crystal & space group & case & theory & result & experimental value \\
\hline
Si$_{4}$C & R3m & (11$\bar{2}$0) slab, 7.0 Å film & Tersoff (force field) & surface energy σ 0.74 J/m2 & - \\
HfZrC2 & P4/mmm & neutral Zr vacancy, 32-atom cell & PBE & average DOS within approximately ±0.4 eV of the Fermi level 0.257 states/eV per atom & - \\
Al$_{2}$Ga$_{2}$InAs$_{5}$ & Cm & (010) slab, 4.1 Å film & PBE0@PBE & calculated smallest direct gap 3.133 eV & - \\
LuLaO$_{3}$ & P3m1 & (11$\bar{2}$0) slab, 7.5 Å film & HSE06@PBE & calculated smallest direct gap 4.712 eV & LuLaO3 (Pnma): optical gap 5.6 eV (at an unstated temperature, on a single crystal) \\